Simulation summary

When ZrSi3O8 in C2/m is calculated with rigid-ion Morse (force field), the atomic volume is 9 Å^3/atom.

We ran rigid-ion Morse (force field) on CoZn3O4 in Pm and found that its atomic volume is 12 Å^3/atom.

We ran r²SCAN+rVV10 on CdI2-type rhodium ditelluride ((0001) biaxial strain, ε = -2.4%) and found that its atomic volume is 24 Å^3/atom. In experiments on unstrained RhTe2 (Pa-3), the volume is 22.27 Å³/atom (diffraction).

When SnGe in P3m1 is calculated with PBE, the atomic volume is 30 Å^3/atom.

We ran PBEsol on Ga3AlP4 in P3m1 (+2% uniaxial strain along [0001]) and found that its atomic volume is 20 Å^3/atom.

When NbSb2O6 in Pbca is calculated with PBEsol, the atomic volume is 14 Å^3/atom.

When GeSiP2 in P3m1 (at 0.5 GPa) is calculated with LDA, the atomic volume is 22 Å^3/atom.

We ran r²SCAN on lithium indium oxide in P4/mmm (P4mm before relaxation) and found that its atomic volume is 10 Å^3/atom.

We ran PBE+D3(BJ) on AlB5N6 in Amm2 and found that its atomic volume is 10 Å^3/atom.

We ran SevenNet-0 (machine-learned potential) on Sr2HfTiO6 in Pmm2 ((001) biaxial strain, ε = +1.2%) and found that its atomic volume is 14 Å^3/atom.

We ran PET-MAD-S 1.6 (machine-learned potential) on Co4GeSi3 in R3 and found that its atomic volume is 11 Å^3/atom.

We ran MACE-MPA-0 (machine-learned potential) on Li2InPb in Fm-3m and found that its atomic volume is 22 Å^3/atom.

When EuBi3 in P4/mmm ((001) biaxial strain, ε = -1.5%) is calculated with PET-OMat-S (machine-learned potential), the atomic volume is 31 Å^3/atom.

We ran PBEsol on PtNiSi2 in Pm and found that its atomic volume is 13 Å^3/atom.

We ran SevenNet-l3i5 (machine-learned potential) on CaSrHfTiO6 in Pmm2 and found that its atomic volume is 13 Å^3/atom.

When TiWSi4 in F222 ((001) biaxial strain, ε = -0.8%) is calculated with PBE, the atomic volume is 14 Å^3/atom.

We ran r²SCAN+rVV10 on GaBNAs in P-6m2 (at a pressure of 1 GPa) and found that its atomic volume is 17 Å^3/atom.

We ran MACE-MPA-0 (machine-learned potential) on zirconium silicate in P21 and found that its atomic volume is 18 Å^3/atom. Experimentally, ZrSiO4 (I41/amd) has a volume of 10.90 Å³/atom (diffraction).

We ran LDA on HfWTi2O8 in Cm (uniaxial strain ε = +4.5% along [010]) and found that its atomic volume is 13 Å^3/atom.

When CdCl2 in R-3m (+1% biaxial strain in the (0001) plane) is calculated with r²SCAN+D3(BJ)-ATM, the atomic volume is 25 Å^3/atom. Measurements on unstrained CdCl2 (R-3m) find a volume of 24.94 Å³/atom (diffraction).

When LaCu2Si2 in I4/mmm is calculated with r²SCAN, the atomic volume is 17 Å^3/atom.

We ran PET-OMat-S (machine-learned potential) on Mn9PtNi2 in P4/mmm (remark: not the ground state) and found that its atomic volume is 12 Å^3/atom.

We ran rev-vdW-DF2 on TaSiC2 in Pmm2 and found that its atomic volume is 12 Å^3/atom.

When Cu2SSe in P-6m2 (at a pressure of 4 GPa) is calculated with LDA, the atomic volume is 15 Å^3/atom.

When W3MoS8 in P-6m2 (-4.5% biaxial strain in the (0001) plane) is calculated with PBE+D3(BJ), the atomic volume is 16 Å^3/atom.

When Au8S in F-43m is calculated with r²SCAN, the atomic volume is 20 Å^3/atom.

We ran revPBE+D3(BJ) on CuPt-ordered In2AsSb in R3m and found that its atomic volume is 31 Å^3/atom.

We ran SevenNet-l3i5 (machine-learned potential) on AgInPCl in P-6m2 (remark: doubtful: it relaxed to a cell whose proportions differ from the given one's by over 8%) and found that its atomic volume is 29 Å^3/atom.

We ran LDA on In4Se3S in Pm-3m (uniaxial strain ε = -1.5% along [111]) and found that its atomic volume is 23 Å^3/atom.

When PtSeTe in P3m1 (at a pressure of 2 GPa) is calculated with PBE+D3(BJ), the atomic volume is 21 Å^3/atom.

We ran MACE-MPA-0 (machine-learned potential) on yttrium niobate in P21/c ((001) biaxial strain, ε = +1.2%) and found that its atomic volume is 14 Å^3/atom. Experiment gives unstrained YNbO4 (C2/c) a volume of 12.36 Å³/atom (diffraction).

When Cd6S5Te in P3m1 is calculated with PET-OMat-S (machine-learned potential), the atomic volume is 28 Å^3/atom.